Measurements on SnSe2 (P-3m1) find a volume of 25.64 Å³/atom (diffraction). We ran r2SCAN+D3(BJ) on CdI2-type SnSe2 and found that its cell volume per atom is 26.3 A^3/atom.
We ran PBEsol on rhombohedral ordered In1.5Ga0.5Te3 (space group R3, no. 146) and found that its cell volume per atom is 30.8 A^3/atom.
When tetragonal Al3CuAs2Te2 (space group P-4m2, no. 115) is calculated with PBEsol, the cell volume per atom is 24.8 A^3/atom.
Measurements on GaAuMg (P-62m) find a volume of 17.62 Å³/atom (296 K, diffraction). When cubic GaAuMg (space group F-43m, no. 216) is calculated with r2SCAN, the cell volume per atom is 19.8 A^3/atom.
Experimentally, SiO2 (P3221) at ambient pressure has a volume of 12.56 Å³/atom (298 K, diffraction). When quartz (SiO2) (space group P3221, no. 154) (pressurized to 12 GPa) is calculated with mBEEF, the cell volume per atom is 10.7 A^3/atom.
We ran PBEsol on hexagonal ZnTi3 (space group P63/mmc, no. 194) and found that its cell volume per atom is 15.6 A^3/atom.
We ran r2SCAN+SOC on monoclinic SnSiGe5C (space group Cm, no. 8) and found that its cell volume per atom is 20.5 A^3/atom.
We ran r2SCAN0 on trigonal V2TiSrO8 (space group P-3m1, no. 164) and found that its cell volume per atom is 14.3 A^3/atom.
When Cu2Sb (P4/nmm) is measured, the volume is 16.28 Å³/atom (diffraction). When cubic Cu2Sb (space group Fm-3m, no. 225) is calculated with r2SCAN+D3(BJ)-ATM, the cell volume per atom is 17.9 A^3/atom.
When hexagonal Cd3SeC3 (space group P-6m2, no. 187) is calculated with revTPSS, the cell volume per atom is 16.6 A^3/atom.
In experiments on PbBaF6 (R-3m), the volume is 15.08 Å³/atom (diffraction). When rhombohedral PbBaF6 (space group R-3, no. 148) is calculated with PBEsol, the cell volume per atom is 15.0 A^3/atom.
We ran HSE06 on tetragonal ZnHg2PbS4 (space group I-42m, no. 121) and found that its cell volume per atom is 26.2 A^3/atom.